Calculated properties

## Mg4AgGa2 intermetallic (#65)
DFT-r2SCAN results
cell volume per atom: 20.0 Å³/atom

## Nb4CP2 (P-62m)
DFT-r2SCAN results
cell volume per atom: 14.5 Å³/atom

## Ti9GaAl2 intermetallic (#123)
DFT-r2SCAN results
cell volume per atom: 16.4 Å³/atom

## half-Heusler PdYbSb
DFT-r2SCAN results
cell volume per atom: 23.6 Å³/atom
experiment: volume = 22.58 Å³/atom (diffraction)

## C14H7NaO8 (#2)
r²SCAN+rVV10 results
cell volume per atom: 9.5 Å³/atom

## rubidium yttrium manganese telluride (RbYMnTe3) (#63)
r²SCAN+rVV10 results
cell volume per atom: 34.3 Å³/atom

## Na5Cm4Si4O17 (I-4)
DFT-r2SCAN results
cell volume per atom: 12.7 Å³/atom

## gadolinium ruthenium boride (Gd2RuB6) (#55)
DFT-r2SCAN results
cell volume per atom: 10.9 Å³/atom

## CaRuO3 (calcium ruthenium trioxide) (#148)
DFT-r2SCAN results
cell volume per atom: 12.5 Å³/atom
experiment: CaRuO3 (Pnma): volume = 11.29 Å³/atom (diffraction)

## niobium nickel silicide (Nb4NiSi) (#97)
DFT-r2SCAN results
cell volume per atom: 16.0 Å³/atom

## Sr2Cu(OH)6 (P21/c)
r²SCAN+U results
cell volume per atom: 9.5 Å³/atom
experiment: volume = 9.61 Å³/atom (296 K, diffraction)

## BaSrAgBi intermetallic (#216)
r²SCAN+rVV10 results
cell volume per atom: 34.1 Å³/atom

## ZrPd6Cu5 intermetallic (#65)
DFT-r2SCAN results
cell volume per atom: 14.0 Å³/atom

## sodium silver indium chloride (NaAg2InCl6) (#146)
r²SCAN+rVV10 results
cell volume per atom: 23.7 Å³/atom

## lead tin sulfide (Pb2SnS3) (#44)
r²SCAN+rVV10 results
cell volume per atom: 25.6 Å³/atom

## CuOF2 (#12)
r²SCAN+rVV10 results
cell volume per atom: 12.4 Å³/atom